First-principles data

[AM05] Cu2HgSiS4 in Pmn21, Fe substituting for Hg, 1 in 4: calculated electronic gap between occupied and empty levels = 0.052 eV
[HSE06] Zn3S2Te in Imm2, neutral V_Zn (next to 2 S and 2 Te), 30-atom host supercell: calculated maximum bandgap in the neighbourhood of the Fermi energy = 1.670 eV, calculated electronic gap between occupied and empty levels = 1.670 eV
[HSEsol] RbMnP in P4/nmm, neutral H_i, 24-atom host supercell: density of electronic states g(E) within roughly 0.4 eV on either side of the Fermi level = 0.404 states/eV per atom, degree of spin polarisation around E_F = 27.26 %
[MACE-MPA-0 (machine-learned potential)] BaAl3GaO7 in P63: volume = 12 Å^3/atom
[r2SCAN] IrIn5 in I4/mcm, neutral B_i, 24-atom host supercell: maximum change in position of a host atom = 0.220 Å
[r2SCAN] ordered Hf0.5Ti0.5IrCoZn in P-4m2, neutral V_Zn (site 1 of 2), 32-atom host supercell (remark: doubtful: the average over energy may be far from the value at the Fermi level itself, and can even change the other way): density of electronic states g(E) within roughly 0.4 eV on either side of the Fermi level = 0.366 states/eV per atom
[r2SCAN] MgRh3In2 in P-3m1: ΔE_f = -0.6 eV atom⁻¹
[PET-OMat-S (machine-learned potential)] ordered Hf1.5Zr0.5BiAs in P3m1, (11-20) surface plane, 3.9 Å slab: surface formation energy = 0.8 J m⁻²
[HSE06] Au4Ag3Al in P4/mmm, (110) surface plane, 4.2 Å slab (remark: doubtful): density of electronic states g(E) within roughly 0.2 eV on either side of the Fermi level = 0.317 states/eV per atom
[HISS] Pd8AuIn2 in Immm: calculated bandgap = 0.0 eV
[HISS] RuNi3Cu2 in P3m1, (11-20) surface, 6.3 Å film: density of electronic states g(E) within roughly 0.2 eV on either side of the Fermi level = 0.277 states/eV per atom, degree of spin polarisation around E_F = -12.39 %, max. atomic spin moment m_s = 1.357 μ_B
[HSE06] hexagonal perovskite Ba5Ta4O15, Bi_Ta (3-fold site), 1 out of 4: calculated maximum bandgap in the neighbourhood of the Fermi energy = 3.349 eV, calculated electronic gap between occupied and empty levels = 3.349 eV [observed: undoped Ba5Ta4O15 (P-3m1): band gap 4.5 eV (powder, diffuse reflectance)]
[PBEsol] La4Zn3Si5 in P-6m2, Ga_Zn (site 1 of 2), 1 out of 9: energy of substitution = -0.5 eV
[r2SCAN] Nb5Si3 in P63/mcm, Co substituting for Si, 1 in 12: energy of substitution = 1.8 eV
[r2SCAN] TaRu2Pt in P4/mmm, neutral C_i, 32-atom host supercell: density of electronic states g(E) within roughly 0.4 eV on either side of the Fermi level = 0.522 states/eV per atom
[r2SCAN] LaAu2ZnAl2 in C2/m, Ga_Au, 1 out of 8: a-axis length = 7.604 Å, unit-cell edge length b = 4.385 Å, cell parameter along the c axis = 7.208 Å, per-atom volume change ΔV/V_0 = -0.564 %
[r2SCAN] Np2Se5 in P42/nmc, (001) surface plane, 15.5 Å slab (remark: doubtful: it includes the strain energy of another functional's geometry): surface formation energy = 0.2 J m⁻²
[PET-OMat-S (machine-learned potential)] Pt5Ni4 in I4/mmm (remark: without LO-TO splitting): highest-frequency Γ mode without LO–TO splitting = 206 cm-1
[PBEsol] In7NP6 in Imm2, neutral P_In (site 4 of 4), 28-atom supercell, referenced to the pure elements: E_f = 1.3 eV
[HISS] ordered MgSe0.5Te0.5 in I-42d, (110) surface plane, 4.4 Å slab (remark: doubtful: it includes the strain energy of another functional's geometry): surface formation energy = 0.4 J m⁻²
[r2SCAN] LaPtGa3 in I4mm, (100) surface plane, 8.7 Å slab: density of electronic states g(E) within roughly 0.2 eV on either side of the Fermi level = 0.551 states/eV per atom
[r2SCAN] Sc2Ni3Zn in P63/mmc: density of electronic states g(E) within roughly 0.4 eV on either side of the Fermi level = 0.607 states/eV per atom
[optPBE-vdW] Fe4CoAl in P4/mmm, neutral V_Fe (14-fold site), 24-atom supercell, referenced to the pure elements (remark: doubtful: it includes the strain energy of another functional's geometry): E_f = 1.0 eV
[r²SCAN+D3(BJ)] HfRh3Ge2 in P63/mmc, neutral Hf_Rh (14-fold site), 36-atom supercell, referenced to the pure elements: E_f = 0.7 eV